Calculated properties

When YFI2 in P63/mmc, No. 194 (+3% biaxial strain parallel to (11-20), zero out-of-plane strain) is calculated with rVV10, the energy difference ΔE with respect to the unstrained lattice is 9.519 meV/atom and the average of the two in-plane principal stresses (tension taken as positive) is 1.592 GPa.

When PbSnTeSe in P21/m, No. 11 (sheared by +3.6% between the [100] and [010] axes) is calculated with r²SCAN (remark: without LO-TO splitting), the highest phonon wavenumber at q = 0 (without LO–TO splitting) is 125 cm-1.

When the scandium platinum bismuth antimonide Sc4Pt4BiSb3 in P-43m, No. 215 is calculated with BEEF-vdW (remark: doubtful: the gap is so narrow that the bands may be inverted), the conduction-band effective mass is 0.05 m_0.

We ran vdW-DF-cx on AlB4N5 in I-4m2, No. 119 (remark: doubtful) and found that its orientationally averaged effective hole mass (harmonic average) is 0.962 m_0.

We ran TM on the palladium silicide PdSi2 in I4/mcm, No. 140 (in the unit cell of CoSi2) and found that its average DOS within approximately ±0.2 eV of the Fermi level is 0.227 states/eV per atom.

We ran MACE-MPA-0 (machine-learned potential) on AgZnBiO4 in I-4 (remark: doubtful: it relaxed to a cell whose proportions differ from the given one's by over 8%) and found that its C44 is 14.65 GPa, its Poisson's ratio from the Hill-averaged bulk and shear moduli is 0.372, its longitudinal sound speed in the polycrystalline material is 2.977 km s⁻¹, its speed of sound (shear waves, polycrystal) is 1.342 km s⁻¹ and its Debye temperature from elastic constants is 173.2 K.

We ran DSH on ordered Na0.5Li1.5BeS2 in Cm, No. 8 (under 2 GPa) and found that its theoretical lowest direct bandgap is 6.029 eV.

When intermetallic SrMgPdZn in R3m, No. 160 is calculated with WC, the mean atomic volume is 23.8 Å3/atom.

When Ti4C3N in P4/mmm, No. 123 is calculated with GGA-PBEsol, the average DOS within approximately ±0.2 eV of the Fermi level is 0.239 states/eV per atom, the arithmetic mean of the Voigt and Reuss shear moduli is 203.3 GPa, the VRH-averaged elastic modulus E is 490.1 GPa, the C12 is 159.1 GPa, the C13 is 137.1 GPa and the C44 is 197.9 GPa.

When InRhTe2 in R-3m is calculated with GGA-PBEsol, the heat of formation is -0.16 eV atom⁻¹.

When intermetallic VAu4 in I4/mmm, No. 139 (+1.5% biaxial strain parallel to (001)) is calculated with GGA-PBEsol, the frequency of the lowest Γ-point optical mode (negative values denote imaginary frequencies) is 52.13 cm-1.

We ran GGA-PBEsol on beta-Si3N4 in P63/m (-0.75% uniaxial strain along [11-20]) and found that its theoretical lowest direct bandgap is 4.375 eV. When unstrained Si3N4 (Fd-3m) is measured, the band gap is 5.05 eV.

We ran LDA on the calcium lead oxide Ca3PbO5 in P-43m, No. 215 (remark: doubtful) and found that its direction-averaged optical dielectric constant is 7.374 and its long-wavelength refractive index n∞ averaged over polarisation directions is 2.716.

We ran AM05 on MgPb2S2Se in Immm, No. 71 and found that its conduction-band effective mass is 0.22 m_0.

When ordered NaInSe0.5Te1.5 in C2, No. 5 is calculated with LDA, the heat of formation is -0.58 eV atom⁻¹.

When the barium zirconium tin oxide Ba2ZrSnO6 in Fm-3m, No. 225 (under 3 GPa) is calculated with GGA-PBEsol (remark: without LO-TO splitting), the highest phonon wavenumber at q = 0 (without LO–TO splitting) is 793 cm-1.

When AlBN2 in P3m1, No. 156 (under 2 GPa) is calculated with PET-OMat-S+D3(BJ) (machine-learned potential), the mean atomic volume is 8.1 Å3/atom.

We ran MS-B86bl on the barium lead fluoride Ba2PbF6 in Immm, No. 71 (+1.6% biaxial strain parallel to (010), zero out-of-plane strain) and found that its energy difference ΔE with respect to the unstrained lattice is 2.910 meV/atom and its average of the two in-plane principal stresses (tension taken as positive) is 1.887 GPa.

When Sn6SiO8 in F-43m (+3.38% shear strain between [110] and [001]) is calculated with DD-r²SCANH+SOC, the theoretical energy gap is 2.96 eV.

When intermetallic TiAu5 in Cmmm, No. 65 is calculated with LDA, the average DOS within approximately ±0.2 eV of the Fermi level is 0.890 states/eV per atom, the largest atomic spin magnetic moment is 0.000 μ_B and the spin polarization P close to the Fermi level is 19.23 %.

When molybdenum(VI) oxide (MoO3) in Pbcm, No. 57 is calculated with HISS, the frequency of the highest optical mode at Γ in the computed cell is 1095 cm-1.

When cubic calcium metagermanate perovskite is calculated with AM05 (remark: doubtful), the static relative permittivity is 79.5. Experiment gives CaGeO3 (perovskite, Pnma) a static permittivity of 25 (approximate, decompressed high-pressure phase, infrared reflectivity).

When the gadolinium gallium oxide GdGa3O6 in R3, No. 146 is calculated with GGA-PBEsol, the mean atomic volume is 10.7 Å3/atom.

We ran r²SCAN on cesium hydride (CsH) in R3m, No. 160 and found that its theoretical energy gap is 2.90 eV. Experiment gives CsH (Fm-3m) a band gap of 4.4 eV (at zero pressure).

We ran PET-OMat-S (machine-learned potential) on the thallium scandium fluoride TlScF6 in R-3, No. 148 (remark: without LO-TO splitting) and found that its highest phonon wavenumber at q = 0 (without LO–TO splitting) is 559 cm-1.

We ran r²SCAN on TiGeO4 in I-4m2, No. 119 (-2% biaxial strain parallel to (001)) and found that its energy difference ΔE with respect to the unstrained lattice is 9.312 meV/atom and its average of the two in-plane principal stresses (tension taken as positive) is -6.755 GPa.

When intermetallic ZrCuAg2 in I-4m2, No. 119 (in the unit cell of ZrAuAg2) is calculated with GGA-PBEsol, the ρ0λ within the basal plane is 10.49 10⁻¹⁶ Ω m² and the product of resistivity and electron mean free path along the c direction is 17.22 10⁻¹⁶ Ω m².

When Zr2MoPd in P4/mmm (on the lattice of Ta2MoPd) is calculated with vdW-DF2, the average DOS within approximately ±0.2 eV of the Fermi level is 0.602 states/eV per atom and the average Fermi velocity is 3.649 10⁵ m/s.

We ran r²SCAN on intermetallic La2Rh in R-3m, No. 166 (remark: doubtful: it relaxed to a cell whose proportions differ from the given one's by over 8%) and found that its mean atomic volume is 32.2 Å3/atom.

When Zn4SSe3 in Cm (-0.5% biaxial strain in the (001) plane) is calculated with PET-OMAD-S (machine-learned potential), the energy difference ΔE with respect to the unstrained lattice is 0.323 meV/atom and the average of the two in-plane principal stresses (tension taken as positive) is -0.490 GPa.

When the sodium aluminum selenide NaAlSe2 in P-3m1, No. 164 is calculated with PET-OMat-S (machine-learned potential), the arithmetic mean of the Voigt and Reuss shear moduli is 26.84 GPa, the VRH-averaged elastic modulus E is 67.58 GPa, the C11 is 101.1 GPa, the C12 is 33.72 GPa, the C13 is 18.01 GPa and the C33 is 83.76 GPa.

When the magnesium copper hafnium telluride MgCu2HfTe4 in I-42m, No. 121 is calculated with PET-OMat-S (machine-learned potential), the frequency of the lowest Γ-point optical mode (negative values denote imaginary frequencies) is 41.22 cm-1.